tetragonal Sr2MgZn (P4mm) | DFT-HSE06 | average DOS within approximately ±0.2 eV of the Fermi level 0.655 states/eV per atom | mean Fermi speed 4.385 10⁵ m/s | GH 11.41 GPa | VRH-averaged elastic modulus E 28.62 GPa | second-order elastic constant C11 40.01 GPa | second-order elastic constant C12 4.71 GPa
tetragonal SrMgAuGe2 (I-4m2) | PET-OMat-S (machine-learned potential) | mean atomic volume 22.2 A^3/atom
In5As2Sb3 (I-4m2) | PET-OMAD-S (machine-learned potential) (remark: without LO-TO splitting) | highest optical phonon frequency at Γ 201 1/cm
rhombohedral Ir4P4Te3S (R3) | DFT-PBEsol | static relative permittivity 22.8
rhombohedral Cu3Se2 (R32), cell parameters taken from Pd3Se2 | BLYP | average DOS within approximately ±0.2 eV of the Fermi level 1.022 states/eV per atom
cubic Gd2Rh6BC (Fm-3m) | DFT-PBEsol | calculated E_gap 0.00 eV
LiBaIrH6 (F-43m) | DFT-HSE06 | calculated E_gap 4.47 eV
Sn5SSe3Te (R3m), +1.5% uniaxial strain along [0001] | SG4 | minimum optical phonon frequency ω_min at the Γ point (imaginary modes negative) 38.66 1/cm
hexagonal ScTe (P63/mmc), -0.8% biaxial strain parallel to (0001) | DFT-PBEsol | mean atomic volume 24.2 A^3/atom [observed: unstrained ScTe (P63/mmc): volume 24.71 Å³/atom (293 K, diffraction)]
monoclinic LiCu2VS3Se (Cm) | HLE16 (remark: doubtful) | harmonic average of the effective mass of holes over crystal directions 1.097 m_0
tetragonal AgCdSn (I4mm) | DFT-HSE06 | mean atomic volume 22.3 A^3/atom
tetragonal MgPb2Zn2Se5 (I-4m2) | DFT-HSE06 (remark: without LO-TO splitting) | highest optical phonon frequency at Γ 304 1/cm